Simulation summary

Q: What does DFT-PBEsol give for a vanadium substitutional on Cu in 3R beta-CuCNS (25% V doping)?
A: The calculated E_LUMO − E_HOMO is 0.000 eV.

Task: estimate the DFT (r2SCAN) result for a (001) film of Zr3As2 (about 10 Å thick).
Answer: electronic density of states near the Fermi level (within about 0.2 eV) 0.702 states/eV per atom

Q: What does r2SCAN+D3(BJ)-ATM give for the (100) Sr₂Pt₂Pd₂P₃ surface [I-4m2] (4.2 Å thick)?
A: The work function is 3.8 eV.

Task: estimate the hybrid DFT (HSE06) result for the (110) fluorite neptunium dioxide surface (9.4 Å thick).
Answer: calculated band-gap energy 2.6 eV
Experiment gives NpO2 (Fm-3m) an optical gap of 2.85 eV (give or take 0.1, at room temperature, by optical absorption, on an epitaxial film).

Q: What does DFT-PBEsol give for MnCuGa [P-62m]?
A: The electronic density of states near the Fermi level (within about 0.4 eV) is 0.566 states/eV per atom, the spin polarisation in the vicinity of the Fermi level is -38.66 % and the maximum site-projected spin moment is 3.011 μB.

Task: estimate the DFT-PBEsol result for a neutral Cs vacancy (4-fold site) in Cs4ZnAs2 [R-3m] (28-atom cell, from the pure elements).
Answer: E_form 1.6 eV

Task: estimate the r2SCAN+SOC result for VW3N4 [Imm2].
Answer: electronic density of states near the Fermi level (within about 0.2 eV) 0.510 states/eV per atom

Q: What does BEEF-vdW give for a Hf substitutional on W (site 1 of 2) in ordered W₁.₅Mo₁.₅Al [Pmm2] (on 1 of 12 sublattice sites)?
A: The electronic density of states near the Fermi level (within about 0.4 eV) is 0.410 states/eV per atom.

Q: What does rVV10 give for a sheet of Eu3Bi2S4F4 [I4/mmm] (2 layers)?
A: The electronic density of states near the Fermi level (within about 0.2 eV) is 2.235 states/eV per atom, the spin polarisation in the vicinity of the Fermi level is 91.87 % and the maximum site-projected spin moment is 6.653 μB.

Q: What does rev-vdW-DF2 give for Ta11Nb [Cmmm]?
A: The electronic density of states near the Fermi level (within about 0.4 eV) is 1.342 states/eV per atom.

Task: estimate the r2SCAN+SOC result for Sc₂SnAs [R-3m].
Answer: electronic density of states near the Fermi level (within about 0.4 eV) 0.356 states/eV per atom

Q: What does DFT (r2SCAN) give for a C substitutional on N (next to 6 Hf) in Hf₄ZrTiN₆ [P-1] (on 1 of 12 sublattice sites)?
A: The electronic density of states near the Fermi level (within about 0.4 eV) is 0.324 states/eV per atom.

Q: What does DFT-PBEsol give for Mn substituting for Fe in FePd2Ni5 [Pbam] (1 in 4)?
A: The electronic density of states near the Fermi level (within about 0.4 eV) is 1.211 states/eV per atom, the spin polarisation in the vicinity of the Fermi level is -48.91 %, the net μ_spin per cell is 27.51 μB and the maximum site-projected spin moment is 3.345 μB.

Task: estimate the rev-vdW-DF2 result for a neutral O interstitial in lead squarate (PbC₄O₄) [I4₁/amd] (supercell size: 36 atoms, reference: pure elements) (remark: doubtful: it includes the strain energy of another functional's geometry).
Answer: E_form 2.5 eV

Task: estimate the hybrid DFT (HSE06) result for the (11-20) ScInS₂ surface [R-3m] (3.7 Å thick).
Answer: CBM depth below vacuum 3.1 eV

Task: estimate the MS1 result for a Pt substitutional on Ir in A15 V₃Ir (25% Pt doping).
Answer: electronic density of states near the Fermi level (within about 0.4 eV) 0.808 states/eV per atom